First-principles data

Mo2IrCuAl2 (F222) was studied in GGA-PBEsol (remark: without LO-TO splitting), where its highest-frequency Γ mode without LO–TO splitting equals 377 cm-1.

BiSbTe2I2 (No. 6) was studied in optB88-vdW, where its calculated minimum vertical band gap equals 0.986 eV.

Within HSE, Mg2ZnC3N6 (No. 12) (at 8 GPa) is found to have a calculated band gap of 4.4 eV.

Within HISS, MnFe2Al3 (No. 65) is found to have a V/N of 14 A^3/atom.

Mn2CoAl (No. 216) (+3% shear strain between [110] and [001]) was studied in HSE (remark: doubtful: the run may have ended in a false, metastable or unconverged electronic or spin state), where its magnetic moment per atom equals 2.1 μB per atom. In experiments on unstrained Mn2CoAl (F-43m), the saturation moment per atom is 0.5 μB (polycrystal, 5 K, SQUID magnetometry).

HBr phase III (Cmc21) (at 1.5 GPa) was studied in r2SCAN+D3(BJ), where its V/N equals 19 A^3/atom. When HBr (Cmc21) at ambient pressure is measured, the volume is 23.36 Å³/atom (diffraction).

Within PET-OMAD-S (machine-learned potential), Cd2Zn2Se3Te (No. 6) (+2.25% shear strain between [001] and [010]) is found to have a strain energy per atom of 0.693 meV per atom and a shear stress τ of 0.382 GPa.

Cs5RbAu4I2 (No. 12) was studied in GGA-PBEsol, where its V/N equals 48 A^3/atom.

Within PET-OMat-S (machine-learned potential), Hf3TaO (No. 221) (+1.5% uniaxial strain along [110]) is found to have a lowest Γ-point phonon frequency excluding acoustic modes (imaginary reported as negative) of 102.3 cm-1.

Within r2SCAN+D3(BJ)-ATM, SnHfGe2O7 (C2) is found to have a directional harmonic mean hole mass ⟨1/mh*⟩⁻¹ of 1.962 mₑ.

Within r²SCAN, CdZnSn2Bi4 (No. 82) (at 4.5 GPa) (remark: without LO-TO splitting) is found to have a highest-frequency Γ mode without LO–TO splitting of 191 cm-1.

Within PET-OMat-S (machine-learned potential), Li4CuSi (No. 123) is found to have a lowest Γ-point phonon frequency excluding acoustic modes (imaginary reported as negative) of 96.90 cm-1.

Within optB88-vdW, CrB-type YGe (No. 63) (-3.6% uniaxial strain along [100]) is found to have a mean density of states in a window of roughly ±0.2 eV centred on EF of 0.571 states/eV per atom, a Fermi-surface average of vF of 4.218 10⁵ m/s and a σ_uniaxial (tensile > 0) of -3.555 GPa.

MoTaSe4 (P-6m2) was studied in rVV10, where its V/N equals 22 A^3/atom.

GaAl2AsSb2 (No. 156) was studied in PET-OMat-S (machine-learned potential), where its V/N equals 28 A^3/atom.

SrBiS2Cl (No. 12) was studied in optB88-vdW (remark: doubtful: it includes the strain energy of another functional's geometry), where its formation energy from the elements equals -1.5 eV/atom.